First-principles data

formula, symmetry, system, functional, volume [A^3/atom], experimental value
orthorhombic Y16CoSi31, No. 42, -, r2SCAN, 19.0, -
rhombohedral TlAsO3, No. 148, -, r²SCAN+rVV10, 15.6, -
monoclinic Cd2Si2AsP3, No. 5, -, r2SCAN, 21.8, -
monoclinic Bi2Sn4Se7, No. 12, -, r²SCAN+rVV10, 28.4, -
cubic perovskite KPaO3, -, -, r2SCAN, 16.5, -
orthorhombic CoAl6, No. 63, -, r2SCAN, 14.7, -
rhombohedral Pt3Ag2, No. 166, -, r2SCAN, 15.9, -
H-LaBO3, P21/m, -, HSE06, 12.9, volume = 12.86 Å³/atom (diffraction)
tetragonal Y2Ni2In, No. 127, -, r2SCAN, 20.0, -
rhombohedral Ba16CuGe15Si16, No. 146, -, r2SCAN, 26.5, -
rhombohedral RbTbO2, No. 166, -, r2SCAN, 17.3, -
monoclinic Cs3(SH)S, No. 14, -, r²SCAN+rVV10, 35.6, -
monoclinic ZnZr32Te31, No. 8, -, r2SCAN, 24.7, -
monoclinic CoHF3, No. 14, -, r²SCAN+rVV10, 10.0, -
rhombohedral Sb2Te2S, No. 166, -, optB86b-vdW, 29.7, -
triclinic Na6U2Mo4O21, No. 2, -, r2SCAN, 14.1, volume = 14.33 Å³/atom (diffraction)
tetragonal BaGe3, No. 139, no spin, r2SCAN, 24.6, -
Co2MnSe4, C2/m, -, r²SCAN+rVV10, 17.8, -
orthorhombic PbGa4O7, No. 31, -, r2SCAN, 14.5, -
cubic Bi2Ru2O7 (bismuth ruthenium oxide), No. 227, no spin, r2SCAN, 12.4, -
In31MoO32, I4mm, -, r2SCAN, 18.2, -
rhombohedral ZnInSbSe, No. 160, -, r²SCAN+rVV10, 28.9, -
hexagonal perovskite Ba5Nb4O15, -, -, r²SCAN+rVV10, 14.2, "volume = 14.28 Å³/atom (298 K, diffraction)"
stannite copper cadmium germanium sulfide, -, -, r2SCAN, 19.8, Cu2CdGeS4 (Pmn21): volume = 19.85 Å³/atom (diffraction)